Calculated properties

A neutral Sn-on-Si antisite (site 5 of 7) in Si$_7$GeSn$_6$ in No. 44 (28-atom cell, from the pure elements) was studied in MS1 (remark: doubtful: it includes the strain energy of another functional's geometry), where its defect formation enthalpy ΔH$_f$ equals 0.0 eV.
CsMgInAs$_2$ in No. 12 was studied in PET-MAD-S 1.6 (machine-learned potential), where its volume per atom equals 32 A^3/atom.
Within DFT-PBEsol, Sr4LiHgPd8Sb6 in #121 is found to have a formation energy from the elements of -0.8 eV atom⁻¹.
Sr substituting for La (site 1 of 2) in CaLa2Ir in R3m (1 in 14) was studied in DFT-r2SCAN, where its substitution energy equals 0.6 eV.
Within SevenNet-0 (machine-learned potential), a neutral Ga-site vacancy (site 2 of 3) in Ba$_4$Ga$_3$Ge in No. 25 (32-atom cell, from the pure elements) is found to have a defect formation enthalpy ΔH$_f$ of 0.8 eV.
Sc substituting for Cu in CuSiO3 in Pmma (12.5% Sc) was studied in rVV10 (remark: not the ground state), where its calculated widest DOS gap near the Fermi level E$_F$ equals 1.107 eV and its calculated HOMO-LUMO energy gap ΔE$_{HL}$ equals 0.000 eV. In experiments on undoped CuSiO3 (dehydrated dioptase, R-3), the band gap is 3.52 eV (powder, 300 K, UV-VIS reflectance).
Within r2SCAN+rVV10, an Au-for-Ge substitution in α-PbO2-type germanium(IV) oxide in No. 60 (1 in 16) (remark: doubtful) is found to have a calculated widest DOS gap near the Fermi level E$_F$ of 1.077 eV. Experiment gives undoped GeO2 (rutile, P42/mnm) a band gap of 4.68 eV.
Within DFT-HSE06, a FeCo$_2$B(010) slab in No. 62 (13.0 Å film) (remark: doubtful) is found to have a work function φ of 3.9 eV.